DFT results

Q: What does LAK give for CsTi<sub>3</sub>Bi<sub>5</sub> [No. 191]?
A: The magnetic moment is 0.0 μB per atom.

Q: What does DFT (PBEsol) give for rock-salt neodymium(III) nitride?
A: The volume is 17 Å³ per atom.
In the lab, NdN (Fm-3m) shows a volume of 16.58 Å³/atom (diffraction).

Task: estimate the HSE06 hybrid DFT result for YCd<sub>4</sub>O(BO<sub>3</sub>)<sub>3</sub> [No. 8] (r2SCAN-optimized structure).
Answer: calculated least direct gap 3.90 eV

Q: What does PBE+U give for trinickel diborate (Ni<sub>3</sub>(BO<sub>3</sub>)<sub>2</sub>) [No. 58]?
A: The spin moment of Ni is 1.73 μB.

Task: estimate the HSE06 hybrid DFT result for C15 YFe<sub>2</sub> [No. 227].
Answer: formation energy 0.1 eV per atom

Task: estimate the PBE+U result for cubic nickel diselenide.
Answer: calculated band gap 1.0 eV

Q: What does PET-OMat (a learned potential that was trained on PBE), at its own relaxed structure and not DFT's give for dinickel boride (Ni<sub>2</sub>B) [No. 140]?
A: The formation energy is -0.3 eV per atom.
Measurements on it find a formation enthalpy of -63.8 kJ/mol (tetragonal, 298 K).

Task: estimate the r2SCAN+D3 result for Mn<sub>3</sub>Sn [No. 194].
Answer: volume 16 Å³ per atom
As measured, it has a volume of 15.77 Å³/atom (diffraction).

Task: estimate the RPBE result for monoclinic gallium sesquiselenide.
Answer: lattice constant a 6.950 Å, lattice constant b 12.310 Å, lattice constant c 6.872 Å and cell angle β 108.29 degrees
Measurements on Ga2Se3 (Cc) find a = 6.66 Å (diffraction structure determination, on the paper's own axes).

Task: estimate the r2SCAN+D3 result for hexagonal chromium(I) hydride.
Answer: elastic constant C33 214 GPa, elastic constant C44 118 GPa and elastic constant C66 108 GPa

Task: estimate the optB88-vdW result for K<sub>3</sub>Cu<sub>3</sub>Th<sub>2</sub>S<sub>7</sub> [No. 63].
Answer: calculated least direct gap 1.45 eV
Experiment gives K3Cu3Th2S7 (Cmcm) an optical gap of 2.49 eV (at an unstated temperature, by optical spectroscopy).

Task: estimate the HSEsol result for C15 ZrFe2 [Fd-3m].
Answer: spin moment of Zr 0.92 μB and spin moment of Fe 2.94 μB
Experimentally, it has an ordered moment of -0.32 μB (single crystal, for Zr, 4.2 K, polarized and unpolarized neutron diffraction) and an ordered moment of 1.56 μB (MgCu2 type, for Fe).